Calculated properties

Task: estimate the r²SCAN result for Rb₂SCl₄Br₂ in I4/mmm.
Answer: calculated band gap Eg 1.9 eV

Q: What does HSE give for TaNb3P8 in P1?
A: The calculated band gap Eg is 0.0 eV.

Q: What does GGA-PBEsol give for Fe5Ga2Si in I4/mmm (-1.5% biaxial strain in the (001) plane)?
A: The calculated band gap Eg is 0.0 eV.

Q: What does r²SCAN give for CrCo₇ in P4/mmm (-3% biaxial strain in the (001) plane)?
A: The calculated band gap Eg is 0.0 eV.

Task: estimate the LDA result for KInAs in C2/m (on the lattice of RbInAs) (remark: doubtful: the gap is so narrow that the bands may be crossed or inverted).
Answer: calculated band gap Eg 0.1 eV

Q: What does GGA-PBEsol give for CoNi₅Cu₁₀ in Cmmm?
A: The calculated band gap Eg is 0.0 eV.

Task: estimate the HSE result for Ti₄RuRh in P4/mmm.
Answer: calculated band gap Eg 0.0 eV

Q: What does LDA give for C₃₁H₁₉N₃ in Cc?
A: The calculated band gap Eg is 2.2 eV.

Task: estimate the MS-PBEl result for La₂PdMgSb₂O₂ in P4̄m2.
Answer: calculated band gap Eg 0.0 eV

Q: What does SCAN give for CaMgMo2N6 in P1 (-2% biaxial strain in the (010) plane)?
A: The calculated band gap Eg is 0.4 eV.

Q: What does HSEsol give for Zn₄STe₃ in R3m?
A: The calculated band gap Eg is 1.3 eV.

Task: estimate the HSE result for Y2CF2 in P-3m1.
Answer: calculated band gap Eg 1.9 eV

Task: estimate the GGA-PBEsol result for Zr4CrCN4 in I4mm.
Answer: calculated band gap Eg 0.0 eV

Q: What does vdW-DF give for Ni₄P₂O₉ in Pnma?
A: The calculated band gap Eg is 0.0 eV.

Task: estimate the HSE12s result for TiNiAl₆ in C2/m (C2/m order with 83% unlike pairs).
Answer: calculated band gap Eg 0.0 eV

Task: estimate the GGA-PBEsol result for AgZrPd2 in P63/mmc.
Answer: calculated band gap Eg 0.0 eV

Q: What does r²SCAN give for LiLuO2 in I41/amd?
A: The calculated band gap Eg is 4.7 eV.

Task: estimate the HSE result for α-Bi₂O₃ in P2₁/c (+1% uniaxial strain along [100]).
Answer: calculated band gap Eg 3.3 eV
In the lab, unstrained Bi2O3 (P21/c) shows a band gap of 2.8 eV (approximate).

Q: What does evGW0@r2SCAN give for Bi2Se2Te in R3m (+1% biaxial strain in the (0001) plane)?
A: The calculated band gap Eg is 0.7 eV.
Experiment gives unstrained Bi2Se2Te (alloy, R-3m) a band gap of 0.25 eV (ARPES at 10-80 K).

Task: estimate the PBEsol+DMFT result for Mn2HgGa in P4/mmm (on the lattice of Mn2ZnGa).
Answer: calculated band gap Eg 0.0 eV

Q: What does r²SCAN give for La₂Co₂Ga in R3̄m (on the lattice of La2Co2Si)?
A: The calculated band gap Eg is 0.0 eV.

Q: What does HSE06+D3(BJ) give for ZrSn₃Se₈ in P3̄m1?
A: The calculated band gap Eg is 0.8 eV.

Q: What does r²SCAN give for MnCrAl₆ in P4/mmm?
A: The calculated band gap Eg is 0.0 eV.

Q: What does HSE03+SOC give for Nb₂TaSiGe₅ in C2 (-1.2% biaxial strain in the (001) plane)?
A: The calculated band gap Eg is 0.0 eV.